| Formula | Space group | Case | measured | Functional | Remark | Result |
|---|---|---|---|---|---|---|
| Ga2AlAs3 | Imm2 | - | - | HSE06@PBE | - | calculated smallest direct gap 1.386 eV |
| rutile TiO2 | - | - | band gap 3.0 eV (rutile, direct) | DFT-PBEsol | - | calculated band gap 1.83 eV |
| niobium phosphide (NbP) | Fm-3m, #225 | - | - | DFT-PBE | doubtful | density of states within about 0.2 eV of the Fermi level 0.751 states/eV per atom; mean Fermi velocity 6.690 10⁵ m/s |
| intermetallic CaTi2Ga2 | P4/nmm, #129 | on the lattice of CaTi2Pb2 | - | SCAN | doubtful | density of states within about 0.2 eV of the Fermi level 0.943 states/eV per atom; spin polarisation near the Fermi level 38.68 % |
| HfTiO4 | P-3m1 | on the lattice of HfSiO4 | - | DFT-r2SCAN | - | hole mass (harmonic mean over directions) 1.375 m_e |
| Ba2ZrTiO6 | Fm-3m | - | - | HSEsol | - | calculated smallest direct gap 3.859 eV |
| Au | I4/mmm, #139 | - | Au (Fm-3m): volume 16.88 Å³/atom (293 K, diffraction) | EAM (force field) | doubtful | volume 17.0 Å³ per atom |
| Hf2Ba2N3Cl3 | P-4m2, #115 | - | - | LAK | - | mean electron mass 0.48 electron masses |
| ytterbium scandium silicide (YbScSi2) | Amm2, #38 | - | - | SCAN | doubtful: it includes the strain energy of another functional's geometry | energy of formation -0.68 eV per atom |
| vanadium niobium carbide (VNbC2) | P-6m2, #187 | at 10 GPa | - | DFT (LDA) | - | net moment 0.00 μB per atom |
| TiTaMo2 | P4/mmm | - | - | DFT-PBEsol | - | lattice constant a 3.167 Å; lattice constant c 6.321 Å; density 11.02 g/cm³; mean distance to the nearest neighbour 2.737 Å |
| Zr4C3N | R-3m | on the lattice of Ti4C3N | - | WC | - | density of states within about 0.2 eV of the Fermi level 0.161 states/eV per atom |